Computed values

According to r²SCAN, KNb4O6 (P4/mmm) has a volume of 12.9 Å³/atom. As measured, it has a volume of 12.86 Å³/atom (diffraction).
At the r²SCAN level, KIr2GeP (I4mm) shows a volume of 21.4 Å³/atom.
At the r²SCAN+rVV10 level, Ba2Te2Se5 (Imma) shows a volume of 35.0 Å³/atom.
At the r²SCAN level, half-Heusler LiInGe (F-43m) shows a volume of 21.0 Å³/atom.
According to r²SCAN+U+rVV10, NiV2F12 (P-1) has a volume of 11.8 Å³/atom.
According to r²SCAN+rVV10, C19H14O2 (P-1) has a volume of 9.3 Å³/atom.
At the r²SCAN+rVV10 level, ZnGe2Cl6 (C2/c) shows a volume of 26.1 Å³/atom.
At the r²SCAN level, SrZnTi2O6 (C2/c) shows a volume of 14.5 Å³/atom.
According to r²SCAN+U+rVV10, K2CrCl4 (I4/mmm) has a volume of 26.7 Å³/atom.
At the r²SCAN+rVV10 level, Sr2SnSe4 (Ama2) shows a volume of 30.1 Å³/atom.
At the r²SCAN level, SrMgIn2 (Pnma) shows a volume of 27.9 Å³/atom.
According to r²SCAN+U, Cu9O2(PO4)4(OH)2 (P-1) has a volume of 10.8 Å³/atom. In the lab, Cu9O2(PO4)4(OH)2 (P-1) shows a volume of 10.77 Å³/atom (297 K, diffraction).
At the r²SCAN level, Y2Pd3Pt3 (Pmmm) shows a volume of 17.2 Å³/atom.
At the r²SCAN level, YFe2GeSi (I4mm) shows a volume of 16.1 Å³/atom.
At the r²SCAN level, La3Cu2In9 (Immm) shows a volume of 24.8 Å³/atom.
At the r²SCAN level, ScF3 (R-3c) shows a volume of 15.9 Å³/atom. Measurements on ScF3 (Pm-3m) find a volume of 16.15 Å³/atom (300 K, diffraction).